crystal & space group & system & method & remark & result & lab value \\
\hline
Ge2 Se1 Sn2 Te3 & No. 6 & (001)-plane biaxial strain: -0.5% & r²SCAN+rVV10 & doubtful: two programs disagree under rev-vdW-DF2 & lattice constant a 4.664 Å & - \\
Al2 As1 P1 & No. 115 & - & DFT (LDA) & - & volume 21.2 Å³/atom & - \\
indium(II) sulfide (InS) & - & two-dimensional structure & DFT-r2SCAN & - & ionization energy 6.63 eV & - \\
Ti4W3IrSi8 (titanium tungsten iridium silicide) & No. 6 & at 12 gigapascals & DFT-PBEsol & - & longest distance from Ir to its first shell of neighbours 2.538 Å; change in volume -5.455 % & - \\
B1 Li1 Se2 & No. 8 & at 5 gigapascals & PBE0 & - & computed band gap 0.00 eV & - \\
RuCo2Ni2Si10 (ruthenium cobalt nickel silicide) & No. 107 & (001)-plane biaxial strain: -1.5% & DFT-PBEsol & - & density of states within about 0.4 eV of the Fermi level 0.283 states/eV per atom; energy relative to the unstrained cell 3.362 meV/atom; mean in-plane stress, positive in tension -2.760 GPa & - \\
YLuTa2O8 & P2 & - & MACE-MPA-0+D3(BJ) (machine-learned potential) & - & lowest optical phonon at the zone centre (negative if imaginary) 94.23 cm⁻¹ & - \\
dibarium titanate (Ba2TiO4) & No. 139 & - & PW91 & - & computed smallest direct gap 1.962 eV & - \\
LaScAl2O6 (lanthanum scandium aluminum oxide) & No. 123 & - & DFT-HSE06 & - & computed band gap 3.49 eV & - \\
β-trisilicon tetranitride & - & starting from the P63 structure & SevenNet-0 (machine-learned potential) & - & volume 10.6 Å³/atom & volume = 10.42 Å³/atom (diffraction) \\
Ge1 N8 Si5 & No. 6 & +1.5% biaxial strain in (001), no Poisson relaxation & HSE06@PBE & - & computed band gap 5.11 eV & - \\
Ni3Sn3Sb (nickel tin antimonide) & No. 8 & - & vdW-DF2 & - & volume 21.3 Å³/atom & - \\
Mg2CdZnSe4 & Pm & -2% uniaxial strain along [100] & r²SCAN+D3(BJ) & - & volume 25.4 Å³/atom & - \\
BaPbSn2O6 (barium lead tin oxide) & No. 38 & - & DFT-PBEsol & - & computed smallest direct gap 1.720 eV & - \\
Ca-Zn-Bi compound Ca4ZnBi & No. 99 & - & WC & doubtful: it includes the strain energy of another functional's geometry & energy of formation -0.42 eV/atom & - \\
Cd4 Se1 Te3 & No. 215 & (111)-plane biaxial strain: -0.5% & DFT-HSE06 & - & computed smallest direct gap 1.048 eV & - \\